Q: What does PBE give for CoCuAl2 in Pmc21?
A: The formation energy per atom is -0.3 eV per atom.

Task: estimate the rev-vdW-DF2 result for a two-dimensional crystal of rhombohedral GeBiSbSe₄ in R3m (thickness 1 layer).
Answer: formation energy per atom -0.2 eV per atom

Task: estimate the r2SCAN result for orthorhombic GaBNAs in Pmn2₁.
Answer: formation energy per atom -0.3 eV per atom

Q: What does LDA give for hexagonal barium disilicide (BaSi₂) in P6/mmm (remark: doubtful: it includes the strain energy of another functional's geometry)?
A: The formation energy per atom is -0.4 eV per atom.
Experimentally, BaSi2 (Pnma) has a formation enthalpy of -140 kJ/mol, or -0.484 eV/atom (powder, Knudsen effusion vapour pressures).

Q: What does r²SCAN+rVV10 give for orthorhombic CaAg in Cmcm (remark: doubtful: it includes the strain energy of another functional's geometry)?
A: The formation energy per atom is -0.3 eV per atom.
Experimentally, CaAg (Cmcm) has a formation enthalpy of -56 kJ/mol (alpha-TlI type, solution calorimetry).

Q: What does LDA give for orthorhombic IrPdSi₂ in Pmn2₁ (remark: doubtful: it includes the strain energy of another functional's geometry)?
A: The formation energy per atom is -0.7 eV per atom.

Task: estimate the SevenNet-0 (machine-learned potential) result for Sc6YGaN8 in P-1.
Answer: formation energy per atom -1.7 eV per atom

Q: What does AM05 give for cubic ordered Cs₀.₅Rb₀.₅CdBr₃ in Fm3̄m?
A: The formation energy per atom is -1.4 eV per atom.